Simulation summary

Q: What does r2SCAN+rVV10 give for AgGa₅Te₈ (silver gallium telluride) in P4̄2m, no. 111?
A: The phononic thermal conductivity κ_ph parallel to the crystallographic a axis at 300 K from the BTE at the r2SCAN level is 3.43 W/m·K, the r2SCAN lattice thermal conductivity κ_L in the b direction at 300 K from the phonon Boltzmann equation is 3.43 W/m·K, the lattice thermal conductivity along the c axis at 300 K (BTE, r2SCAN) is 1.24 W/m·K, the Λ at κ_cum/κ_L = 0.5 (r2SCAN phonon BTE, 300 K) is 38.7 nm, the direction-averaged phonon thermal conductivity of the isotopically pure crystal at 300 K from the Boltzmann transport equation with r2SCAN is 2.74 W/m·K and the four-phonon scattering rate of heat-carrying phonons normalized to their total rate at 300 K (Boltzmann equation, r2SCAN functional) is 12.3 %.
Experimentally, AgGa5Te8 (I41/a) has a thermal conductivity of 0.54 W/(m K) (polycrystal, 295 K, laser flash).

Q: What does r2SCAN give for the (11-3) surface of Ca2ScTaO6 in P21/c?
A: The E_surf is 1.4 J/m^2.

Task: estimate the HSE06+D3 result for NbBr₂Cl₂ in Immm, no. 71.
Answer: average volume per atom 26 Å³ per atom

Task: estimate the r2SCAN result for layered perovskite Sr2MoO4 in I4/mmm.
Answer: bulk modulus B_0 145 GPa

Q: What does HSE06 give for La₂MgNiO₆ (lanthanum magnesium nickel oxide) in R3̄, no. 148?
A: The lattice thermal conductivity along the a axis at 300 K from the Boltzmann transport equation with HSE06 is 2.48 W/m·K, the HSE06 phonon thermal conductivity in the b direction at 300 K from Boltzmann transport theory is 2.48 W/m·K, the BTE-predicted c-direction phonon thermal conductivity κ_ph at 300 K in HSE06 is 3.05 W/m·K, the phonon MFP at 50% of cumulative κ_L at 300 K from the HSE06 Boltzmann transport equation is 2.7 nm, the κ_L,avg (300 K, isotopically pure, BTE, HSE06) is 2.70 W/m·K and the four-phonon scattering fraction for heat-carrying phonons at 300 K (BTE, HSE06) is 16.8 %.

Task: estimate the Boltzmann equation in r2SCAN+rVV10 result for MgZn₃Te₄ (magnesium zinc telluride) in P4̄3m, no. 215.
Answer: wave-like tunneling fraction of the lattice thermal conductivity at 300 K from the Boltzmann transport equation with r2SCAN 1.00 %, κ_L,max/κ_L,min at 300 K (r2SCAN, BTE) 1.00, minimum over directions of the lattice thermal conductivity κ_l at 300 K from r2SCAN Boltzmann transport 12.28 W/m·K, average phonon linewidth-to-frequency ratio at 300 K from the Boltzmann transport equation with r2SCAN 1.00 % and average lattice thermal conductivity at 300 K (r2SCAN+rVV10) 12.28 W/m·K

Task: estimate the r2SCAN result for BiInS₂ (bismuth indium sulfide) in P2₁/m, no. 11.
Answer: ΔE_f -0.6 eV per atom

Q: What does r2SCAN+U give for Cu₂ZnO₄ (copper zinc oxide) in I4₁/a, no. 88?
A: The average volume per atom is 10 Å³ per atom.

Q: What does r2SCAN+rVV10 give for InAsTe₃ in P2₁/m, no. 11?
A: The mass density is 6.32 g/cc, the energy above the convex hull of competing phases is 25 meV/atom and the cohesive energy E_c is 2.84 eV per atom.

Task: estimate the Meep, on r2SCAN with the gap of HSE06 result for Sr₃CaTi₄O₁₂ (strontium calcium titanium oxide) in C2, no. 5.
Answer: flat-lens zone efficiency η under 633 nm illumination 44.2 %

Task: estimate the Meep, on r2SCAN result for PbAs3 in C2/m.
Answer: dense-line contrast of the mask 92.1 % and mask's best-focus shift between two pitches 14.5 nm

Task: estimate the r2SCAN result for defect chalcopyrite HgGa₂Se₄.
Answer: average volume per atom 26 Å³ per atom

Task: estimate the a model fitted to full electron-phonon transport (PBEsol, on bands fitted to HSE06's, with spin-orbit coupling) result for wurtsalt ZnZrN₂.
Answer: optimal orientation-averaged p-type S²σ from a model fitted to full e-ph matrix elements 13 μW/(cm K²)

Task: estimate the HSE06 result for Ba3Lu2O6 in I4/mmm.
Answer: computed bandgap 3.9 eV

Task: estimate the HSE06 result for LiNbO₂ (lithium niobium oxide) in P6₃/mmc, no. 194.
Answer: lattice thermal conductivity along the a axis at 300 K from the Boltzmann transport equation with HSE06 24.09 W/m·K, HSE06 phonon thermal conductivity in the b direction at 300 K from Boltzmann transport theory 24.09 W/m·K, BTE-predicted c-direction phonon thermal conductivity κ_ph at 300 K in HSE06 4.68 W/m·K, phonon MFP at 50% of cumulative κ_L at 300 K from the HSE06 Boltzmann transport equation 19.7 nm, κ_L,avg (300 K, isotopically pure, BTE, HSE06) 17.84 W/m·K and four-phonon scattering fraction for heat-carrying phonons at 300 K (BTE, HSE06) 17.2 %

Task: estimate the a calculation of effective masses (r2SCAN on HSE06's structure, without spin-orbit coupling) result for baddeleyite-type NbON.
Answer: magnitude of the exchange splitting of the conduction band edge 0.00 eV, CB to CB+1 separation ΔE at the CBM k-point 0.55 eV, minimum energy spacing between the highest and second-highest valence bands near the band edge 0.00 eV, effective hole mass m_h* along the direction of smallest mass 0.84 m0, m_h* along the heaviest direction 4.91 m0 and magnitude of the exchange splitting of the valence band edge 0.00 eV

Q: What does r2SCAN+rVV10 give for In2Te2S in Imm2?
A: The mass density is 5.25 g/cc, the energy above the convex hull of competing phases is 45 meV/atom and the cohesive energy E_c is 3.17 eV per atom.

Task: estimate the r2SCAN, from the optical spectrum result for Sc₃AlSi₂ (scandium aluminum silicide) in Immm, no. 71.
Answer: Drude plasma frequency 3.26 eV

Task: estimate the the Bethe-Salpeter equation for an X-ray absorption spectrum (on r2SCAN's bands) result for Ce₃Th₄O₁₄ (cerium thorium oxide) in C2/m, no. 12 (remark: at one of O's 4 sites).
Answer: BSE-calculated cross-section σ at the first peak of the oxygen K-edge NEXAFS spectrum 1.15 Mb

Task: estimate the r2SCAN result for intermetallic LaCdGa in C2/m, no. 12.
Answer: bulk modulus B_0 59 GPa

Task: estimate the phonons at Γ and the response to a field (r2SCAN+rVV10) result for HgZnSeS in R3m, no. 160.
Answer: static dielectric constant used in AMSET 14.1 and polar phonon effective energy ħω_eff 22 meV

Task: estimate the Boltzmann equation in PET-OMat, on a structure that the potential relaxed and DFT didn't result for Ac₂O₃ (actinium oxide) in P3̄m1, no. 164 (temperature: 300).
Answer: κ_C/(κ_P + κ_C) at 300 K (phonon BTE, ML potential) 8.19 %, 4-phonon scattering normalised by total scattering for heat-transporting modes at 300 K (phonon Boltzmann equation, MLFF) 18.4 %, MFP below which phonons contribute 50% of κ_lat at 300 K (ML potential, BTE) 7.8 nm, MLIP lattice thermal conductivity in the a direction at 300 K from the phonon BTE 2.86 W/m·K, lattice thermal conductivity κ_b at 300 K from BTE calculations with an ML potential 2.86 W/m·K and c-axis lattice thermal conductivity at 300 K from the Boltzmann transport equation with a machine-learned potential 2.29 W/m·K

Q: What does HSE06 give for K₆Mn₃Br₁₄ (potassium manganese bromide) in P3, no. 143?
A: The computed direct band gap is 0.86 eV and the computed band-gap energy (incl. SOC) is 0.82 eV.

Q: What does strained cells' levels (r2SCAN, without spin-orbit coupling) give for Mg₄GeSi in R3̄m, no. 166 (temperature: 300, bands: hse06, carriers: electrons, doping: 19)?
A: The electron deformation potential is 3.2 eV.